DFT results

Formula & Space group & Case & Theory & Remark & Result & lab value \\
\hline
CoTa4Si & I422 & - & PET-OMat-S (machine-learned potential) & - & formation energy per atom -0.4 eV atom⁻¹ & - \\
hexagonal Mn3Ge & P63/mmc & ε_biax = +0.8% in the (0001) plane & r²SCAN & - & theoretical Eg 0.0 eV & unstrained Mn3Ge (phase not stated): band gap = 0 eV (a metal, no gap) \\
rock-salt yttrium nitride & - & applied [001]–[110] shear of +3.6% & rVV10 & - & theoretical Eg^dir 0.563 eV & unstrained YN (Fm-3m): smallest direct gap = 1.45 eV (powder, optical absorption edge) \\
Cd4ZnTe5 & R3m & - & HSE06 & - & V/N 34 Å^3/atom & - \\
Cs2Mg3SiAs4 & C222 & - & r²SCAN & - & V/N 29 Å^3/atom & - \\
Mg2TiO4 (magnesium orthotitanate) & Pbam & - & r²SCAN & - & V/N 10 Å^3/atom & - \\
Sn2MgS3 & P-3m1 & - & PBEsol & - & lowest optical phonon frequency at Γ (imaginary shown as negative) 63.73 cm-1 & - \\
ordered AlAs0.25Sb0.75 & Amm2 & - & r²SCAN & - & crystal density 4.100 g/cm³; average nearest-neighbor distance 2.576 angstrom; unit-cell parameter a 4.282 angstrom; unit-cell edge length b 8.566 angstrom; c-axis lattice parameter 12.10 angstrom; average nearest-neighbor distance at the 4-coordinate Al site 2.623 angstrom & - \\
La4Te3SeS3 & C2 & lattice parameters set to Y4Te3SeS3 values & r²SCAN & without LO-TO splitting & top zone-centre optical mode 341 cm-1 & - \\
Ag2Mg3Sr & P6/mmm & - & r²SCAN & - & ρλ figure of merit for c-axis transport 9.452 10⁻¹⁶ Ω m² & - \\
PdRuZrSi2 & I-4m2 & - & r2SCAN-L & - & DOS near EF (about ±0.2 eV) 0.433 states/eV per atom & - \\
WB2 (tungsten diboride) & R-3m & - & PET-OMAD-S (machine-learned potential) & - & single-crystal elastic constant C44 237.8 GPa; Poisson's ratio from the Hill-averaged bulk and shear moduli 0.214; speed of sound (longitudinal, polycrystalline) 6.933 km s⁻¹; transverse sound velocity vt of the polycrystalline aggregate 4.182 km s⁻¹; elastic-constant Debye temperature TD 652.0 K & - \\
Al6N5P & P31m & ε_biax = -1.2% in the (0001) plane & PET-OMAD-S (machine-learned potential) & - & V/N 12 Å^3/atom & - \\
ordered Sr0.75Ca0.25Cl2 & I4/mmm & - & r²SCAN & doubtful & reciprocal of the direction-averaged inverse hole effective mass 1.059 m_0 & - \\
RhMn3 & Pm-3m & - & TASK & - & DOS near EF (about ±0.2 eV) 1.305 states/eV per atom; ⟨vF⟩ 3.527 10⁵ m/s & - \\
LiH (lithium hydride) & R3m & - & MS1 & - & V/N 8 Å^3/atom & LiH (Fm-3m): volume = 8.16 Å³/atom (diffraction) \\